First-principles data

When cobalt sulfide (Co3S4) (Fd-3m) is calculated with r2SCAN+D4 (remark: in its own antiferromagnetic order), the magnetic moment per atom is 0.00 Bohr magnetons per atom. Measurements on La2Ti2O7 (P21) find a = 7.809, b = 5.546, c = 13.014 Å (powder diffraction, on the paper's own axes). We ran RPBE on La2Ti2O7 (P21) and found that its a is 7.787 angstrom, its b lattice parameter is 5.736 angstrom, its unit-cell edge length c is 13.528 angstrom and its interaxial angle β is 98.22 degrees. We ran PBEsol on orthorhombic Ta3N5 and found that its highest zone-centre mode frequency (LO/TO splitting included) is 934 cm⁻¹. We ran RPA on cubic Laves phase LuAl2 (Fd-3m) (on the r2SCAN structure) and found that its cohesion energy is 3.98 eV per atom. In the lab, BaO2 (I4/mmm) shows a formation enthalpy of -634.3 kJ/mol (single crystal, 298 K). We ran HSE06+D3 on tetragonal BaO2 and found that its ΔEf is -2.06 eV per atom. Experimentally, CuSbS2 (chalcostibite, Pnma) has a highest zone-centre phonon of 335 cm⁻¹ (film, Raman). We ran PBE0 on chalcostibite CuSbS2 (Pnma) (remark: without LO-TO splitting) and found that its highest phonon wavenumber at q = 0 (without LO–TO splitting) is 352 cm⁻¹. We ran PBE+D3 on cerium copper silicide (CeCu2Si2) (I4/mmm) and found that its elastic stiffness coefficient c33 is 211 GPa, its elastic stiffness coefficient c44 is 102 GPa and its elastic stiffness coefficient c66 is 76.8 GPa. When cesium silver titanium sulfide (Cs2Ag2TiS4) (P42/mcm) is calculated with HSE06, the ΔEf is -1.13 eV per atom.